* trigonal Sn₂Ge₇Pb₃ (space group P3m1): DFT (PBE) cell volume per atom 30.5 Å^3/atom
* orthorhombic TaW (space group Cmmm), (001)-plane biaxial strain: +2.4%: rev-vdW-DF2 DOS near EF (about ±0.2 eV) 0.723 states/eV per atom, mean Fermi velocity ⟨vF⟩ 6.589 10⁵ m/s, E_strained − E_unstrained 18.84 meV per atom, direction-averaged in-plane stress σip (positive for tension) 7.534 GPa
* Heusler MgNi₂In, (001)-plane biaxial strain: +1.5%: optB88-vdW cell volume per atom 14.8 Å^3/atom
* tetragonal Ti₂CS₂ (space group I4/mmm): PBE+D3(BJ) lattice constant a 4.048 Å, theoretical density 3.444 g cm⁻³, average nearest-neighbour interatomic distance 2.227 Å, minimum distance from C to its nearest neighbors 2.024 Å, maximum first-shell C–neighbour separation r_max 2.024 Å
* rocksalt VN: DFT (LDA) DOS near EF (about ±0.2 eV) 0.843 states/eV per atom, mean Fermi velocity ⟨vF⟩ 4.344 10⁵ m/s
* InGaPSb (space group P3m1), +0.5% biaxial strain in the (0001) plane: PET-OMat-S (machine-learned potential) E_strained − E_unstrained 0.493 meV per atom, direction-averaged in-plane stress σip (positive for tension) 0.561 GPa
* trigonal MnNiP₂ (space group P-3m1): PET-OMat-S (machine-learned potential) B0 148 GPa
* anatase TiO2 (space group I41/amd), at 8 GPa: GFN1-xTB (tight binding) cell volume per atom 9.6 Å^3/atom [measured: TiO2 (I41/amd) at ambient pressure: volume 11.17 Å³/atom (diffraction)]